Calculated properties

PtPd2NiGe4 [Pm], -0.75% biaxial strain in the (001) plane by GGA-PBE -> density of states within about 0.2 eV of the Fermi energy 0.344 states/eV per atom, energy relative to the unstrained structure 0.986 meV per atom, direction-averaged in-plane stress σ_ip (positive for tension) -1.246 GPa
Pd2Pt6GeSi7 [No. 6] by GGA-PBEsol -> volume 15.0 A^3/atom
Cr3Si-type V3Ge, biaxially strained by -1.5% in the (001) plane by PET-OMat-S (machine-learned potential) -> energy relative to the unstrained structure 3.847 meV per atom, direction-averaged in-plane stress σ_ip (positive for tension) -3.284 GPa
ordered AlAs0.8Sb0.2 [No. 160] by GFN1-xTB (tight binding) -> volume 22.4 A^3/atom
Sc2In2AlN5 [No. 160] by GGA-PBEsol (remark: doubtful) -> hole conductivity effective mass (directional harmonic mean) 0.552 m0
TiO2 [No. 227], -1.6% uniaxial deformation along [001] by GFN1-xTB (tight binding) -> volume 21.1 A^3/atom; vs experimental value: unstrained TiO2 (P42/mnm): volume = 10.41 Å³/atom (diffraction)
HfTaV2Si4 [No. 47] by GGA-PBEsol -> cell length a 3.458 angstrom, b-axis length 4.453 angstrom, c-axis lattice parameter 7.529 angstrom, density ρ 8.215 g/cm³, mean nearest-neighbour distance 2.530 angstrom
CSi2 [P-3m1], +1.5% uniaxial strain along [11-20] by GGA-PBEsol -> average strain perpendicular to the loading direction -0.225 %